Calculated properties

- ClPZr (space group P3m1, No. 156), +1.6% equibiaxial strain in (0001), other strain components zero: PBE+D3(BJ) (remark: without LO-TO splitting) highest phonon wavenumber at q = 0 (without LO–TO splitting) 345 cm-1
- PtS₂ (space group P3̄m1, No. 164), biaxial ε_∥ = -0.8%, (0001) plane: r2SCAN+D3(BJ)-ATM (remark: doubtful: it relaxed to a cell whose proportions differ from the given one's by over 8%; without LO-TO splitting) highest phonon wavenumber at q = 0 (without LO–TO splitting) 348 cm-1; vs expt.: PtS2 (P-3m1): highest zone-centre phonon = 343 cm⁻¹ (film, Raman)
- HfO2 (space group Pca21), +1.6% biaxial strain in the (010) plane: PBEsol (remark: without LO-TO splitting) highest phonon wavenumber at q = 0 (without LO–TO splitting) 731 cm-1; vs expt.: unstrained HfO2 (monoclinic, P21/c): highest zone-centre phonon = 774 cm⁻¹ (highest Raman-active mode, Raman spectroscopy)
- ordered In₀.₅Al₀.₅As₀.₂₅Sb₀.₇₅ (space group Pmm2, No. 25), biaxial ε_∥ = -0.8%, (100) plane: PET-OMAD-S (machine-learned potential) (remark: without LO-TO splitting) highest phonon wavenumber at q = 0 (without LO–TO splitting) 324 cm-1
- ordered ZrS₁.₅Se₀.₅ (space group P3m1, No. 156): PBE+D3(BJ) (remark: without LO-TO splitting) highest phonon wavenumber at q = 0 (without LO–TO splitting) 337 cm-1
- ordered InP₀.₅As₀.₅ (space group P3m1, No. 156): GFN1-xTB (tight binding) (remark: without LO-TO splitting) highest phonon wavenumber at q = 0 (without LO–TO splitting) 328 cm-1
- WZ InP, uniaxial [11̄00] strain of -1.6%: PBE (remark: without LO-TO splitting) highest phonon wavenumber at q = 0 (without LO–TO splitting) 317 cm-1; vs expt.: unstrained InP (zinc blende (B3), F-43m): highest zone-centre phonon = 306.9 cm⁻¹ (confocal micro-Raman)
- B₂FeMo (space group I4₁md, No. 109): SevenNet-0 (machine-learned potential) (remark: without LO-TO splitting) highest phonon wavenumber at q = 0 (without LO–TO splitting) 599 cm-1
- ordered In₀.₅Ga₀.₅N (space group R3m, No. 160): r2SCAN (remark: without LO-TO splitting) highest phonon wavenumber at q = 0 (without LO–TO splitting) 663 cm-1
- 1T-PtSe₂ (space group P3̄m1, No. 164): r2SCAN+rVV10 (remark: without LO-TO splitting) highest phonon wavenumber at q = 0 (without LO–TO splitting) 227 cm-1
- AgCoO₂ (space group R3̄m, No. 166), uniaxial [0001] strain of -0.75%: PBEsol (remark: without LO-TO splitting) highest phonon wavenumber at q = 0 (without LO–TO splitting) 635 cm-1
- Ge₅Si (space group P3m1, No. 156), biaxial ε_∥ = +2.25%, (112̄0) plane: MACE-MPA-0 (machine-learned potential) (remark: without LO-TO splitting) highest phonon wavenumber at q = 0 (without LO–TO splitting) 326 cm-1
- ordered ZnSe₀.₅Te₀.₅ (space group P3m1, No. 156), biaxial ε_∥ = -0.5%, (112̄0) plane: PBEsol (remark: without LO-TO splitting) highest phonon wavenumber at q = 0 (without LO–TO splitting) 217 cm-1
- In₃La (space group Pm3̄m, No. 221): MACE-MPA-0 (machine-learned potential) (remark: without LO-TO splitting) highest phonon wavenumber at q = 0 (without LO–TO splitting) 133 cm-1
- GePbSSe (space group R3m, No. 160), same cell size and shape as PbSnSSe: PBE (remark: without LO-TO splitting) highest phonon wavenumber at q = 0 (without LO–TO splitting) 188 cm-1
- Ba₂BrCuO₂ (space group R3̄m, No. 166): PBEsol (remark: without LO-TO splitting) highest phonon wavenumber at q = 0 (without LO–TO splitting) 646 cm-1